Simulation summary

Crystal & Symmetry & System & Theory & Remark & Result & lab value \\
\hline
MgCdZn2O4 & Pm, No. 6 & - & MACE-MPA-0+D3(BJ) (machine-learned potential) & - & formation energy from the elements -1.77 eV atom⁻¹ & - \\
Y3Au4 & R-3 & - & r2SCAN & - & volumetric mass density 11.20 g cm⁻³; mean nearest-neighbour (NN) spacing 2.901 Å; lattice parameter along the a axis 13.42 Å; c-axis lattice parameter 6.016 Å; average distance from the Au site to its first coordination shell 3.155 Å & a = 13.366, c = 5.964 Å (296 K, X-ray diffraction) \\
SrMn2As2 & P-3m1, No. 164 & - & PBEsol & doubtful & N(E) within ~0.2 eV of EF 0.263 states/eV per atom & - \\
hexagonal iron monoselenide & - & (0001)-plane biaxial strain: +0.75% & revTPSS & - & N(E) within ~0.2 eV of EF 0.971 states/eV per atom; average vF 3.258 10⁵ m/s; degree of spin polarisation around EF -41.75 %; largest atomic spin magnetic moment 2.478 μB & - \\